TiSnPtSe6 (P312, trigonal); rev-vdW-DF2; calculated energy gap 0.00 eV
CaGa4O7 (C2/c, monoclinic); PBEsol; calculated energy gap 2.67 eV
MgZn5S3Te3 (P3m1, trigonal); TPSSh; calculated energy gap 1.00 eV
C2H6Hg (P21/c, monoclinic); LDA; calculated energy gap 4.24 eV
TiSe2 (P63mc, hexagonal), at 4 GPa; GAM; calculated energy gap 0.00 eV [experiment: TiSe2 (1T, normal state (1x1x1), P-3m1) at ambient pressure: band gap = 0.08 eV (300 K, ARPES)]
NaAgTlAlS4 (I-4, tetragonal); r²SCAN; calculated energy gap 1.42 eV
HfFe2 (Fd-3m), on the lattice of HfMo2; HISS; calculated energy gap 0.00 eV
C15Bi2O15W3 (P-1), at 1 GPa; HSE06; calculated energy gap 2.65 eV
ordered PbTe0.5S0.5 (P4/mmm, tetragonal); HSEsol; calculated energy gap 0.39 eV
InSb (Cmcm, orthorhombic), +1% biaxial strain in the (010) plane; r2SCAN-L; calculated energy gap 0.00 eV [experiment: unstrained InSb (sphalerite, F-43m): band gap = 0.18 eV (at Γ)]
La2CoRu2Ni (C2/m, monoclinic), on the lattice of La2IrRu2Ni; PBEsol; calculated energy gap 0.00 eV
tetragonal Nb5Ge3; BEEF-vdW; calculated energy gap 0.00 eV [experiment: band gap = 0 eV (a metal, no gap)]
GeS2 (P42/nmc, tetragonal), +2% uniaxial strain along [001]; HSE06+D3; calculated energy gap 2.40 eV [experiment: unstrained GeS2 (phase not stated): band gap = 3.4 eV]
Ag4Sn3Se8 (R-3m, rhombohedral); HSE06; calculated energy gap 0.00 eV
Hf4TaSe8Te2 (P3m1, trigonal); HSE06; calculated energy gap 0.00 eV
Ca2ZnS3 (P-3m1, trigonal); WC; calculated energy gap 2.34 eV
Ni4Au2CuAgPb8 (C2/m, monoclinic), at 3 GPa; r2SCAN+SOC; calculated energy gap 0.00 eV
PbCd4S5 (R3m, rhombohedral); TASK; calculated energy gap 2.70 eV
CaNiGe2 (Cmcm, orthorhombic); SOGGA; calculated energy gap 0.00 eV
MgGa2SnO6 (R3, rhombohedral); PBEsol; calculated energy gap 2.45 eV
PbTi4O9 (C2, monoclinic), on the lattice of PbGe4O9; GW (G₀W₀@HSE06); calculated energy gap 5.18 eV
Pb4H6Cl10Si4 (P-1), at 4.5 GPa; HSE06+D3; calculated energy gap 2.59 eV
Ca4CoSe5 (R-3m, rhombohedral); HSE06; calculated energy gap 2.41 eV
UReB3 (P63/mmc, hexagonal), +3.6% biaxial strain in the (0001) plane, other dimensions held; r²SCAN; calculated energy gap 0.00 eV